Computed values

PBE+D3(BJ) predicts that W2SSe3 (P3m1) (+1.5% biaxial strain in the (0001) plane) has a strain-induced change in total energy of 6.380 meV per atom and a mean biaxial stress (tension positive) of 3.540 GPa.

PBE+D3(BJ) gives MoReS4 (P-6m2) a cell length a of 3.139 Å, a c lattice constant of 11.92 Å, a crystallographic density Dx of 6.698 g/cm^3, an average distance from each atom to its closest neighbor of 2.398 Å, a minimum first-shell coordination distance d_min of S of 2.396 Å and a longest S bond length in the first coordination shell of 2.399 Å.

rev-vdW-DF2 gives Sn2WMoSe8 (No. 44) (uniaxially strained by +2.4% along [001]) an average volume per atom of 23 Å³ per atom.

In experiments on unstrained B (phase not stated), the band gap is 1.55 eV (298 K). PBE0@PBE gives α-B (uniaxially strained by -3% along [1-100]) a computed band-gap energy of 2.3 eV.

r²SCAN+rVV10 gives PbBrI (No. 156) (under biaxial strain of +1.6% in the (0001) plane) a lowest ω_opt(Γ) (< 0 if imaginary) of 60.74 cm^-1.

DFT (r2SCAN) predicts that SrNi2Ge2O8 (P-3c1) has a max. atomic spin moment ms of 1.980 Bohr magnetons.

Experimentally, Pt3Ag (Pm-3m) has a volume of 14.83 Å³/atom (diffraction). DFT (PBEsol) predicts that Pt3Ag (No. 65) has an average volume per atom of 15 Å³ per atom.

DFT (PBEsol) gives Li2Cl3 (No. 167) a formation energy from the elements of -1.4 eV atom⁻¹.

DFT-LDA predicts that RbKAl2Cl8 (Cmmm) has a formation energy from the elements of -1.9 eV atom⁻¹.

DFT-LDA predicts that Hf3Nb2N5 (No. 166) (pressurized to 3 GPa) has an average volume per atom of 11 Å³ per atom.

SevenNet-l3i5 (machine-learned potential) predicts that AuCu9In2 (P3m1) has a formation energy from the elements of 0.2 eV atom⁻¹.

DFT (PBE) gives Si2CGe (P3m1) (+1% biaxial strain in the (10-10) plane) a mean density of states in a window of roughly ±0.2 eV centred on EF of 0.243 states/eV per atom, a strain-induced change in total energy of 1.718 meV per atom and a mean biaxial stress (tension positive) of 1.964 GPa.

optB88-vdW predicts that WMoTe4 (No. 31) (under biaxial strain of -1% in the (001) plane) has a mean density of states in a window of roughly ±0.4 eV centred on EF of 0.308 states/eV per atom.

PW91 gives a free-standing 2D crystal of SnSe2 a computed band-gap energy of 0.8 eV.

MS2 gives a free-standing 2D crystal of In3GaS4 (remark: doubtful) an ionization potential (IP) of 6.6 eV.

HSE06@PBE gives Ga3B3N5As (No. 8) a computed band-gap energy of 1.5 eV.

DFT (PBE) predicts that HgZnTe2 (No. 156) (under biaxial strain of +0.75% in the (0001) plane) has a cell length a of 4.559 Å, a c lattice constant of 7.439 Å, a crystallographic density Dx of 6.464 g/cm^3, an average distance from each atom to its closest neighbor of 2.743 Å, a minimum first-shell coordination distance d_min of Te of 2.685 Å and a longest Te bond length in the first coordination shell of 2.859 Å.

HSE06@PBE predicts that TaNbO5 (No. 12) (-3.6% [010] uniaxial strain, lateral dimensions fixed) has a computed band-gap energy of 4.2 eV.

hybrid DFT (HSE06) gives Mn3TeO6 (No. 148) (under biaxial strain of -2.25% in the (11-20) plane) (remark: not the ground state) a net magnetization of 1.5 μB/atom.

In the lab, InN (F-43m) shows a highest zone-centre phonon of 457 cm⁻¹ (film, Raman scattering). PET-OMat-S+D3(BJ) (machine-learned potential) gives InN (remark: without LO-TO splitting) a highest-frequency Γ mode without LO–TO splitting of 555 cm^-1.

PET-OMat-S (machine-learned potential) gives TiMoSe2 (No. 164) (remark: without LO-TO splitting) a highest-frequency Γ mode without LO–TO splitting of 239 cm^-1.

SCAN gives KBiHf2O6 (No. 25) (uniaxially strained by +1.5% along [010]) (remark: doubtful) an average electron effective mass of 1.22 m0.

DFT (PBEsol) predicts that LuNi5 (No. 191) (under biaxial strain of +2.4% in the (11-20) plane) has a mean density of states in a window of roughly ±0.2 eV centred on EF of 1.063 states/eV per atom, a spin polarisation in the vicinity of the Fermi level of -25.65 %, a max. atomic spin moment ms of 0.340 Bohr magnetons, a strain-induced change in total energy of 13.82 meV per atom and a mean biaxial stress (tension positive) of 7.029 GPa.

GFN1-xTB (tight binding) gives AgCu5Cl6 (P3m1) (+1.5% uniaxial strain along [11-20], other dimensions held) a computed direct gap Eg,dir of 1.447 eV.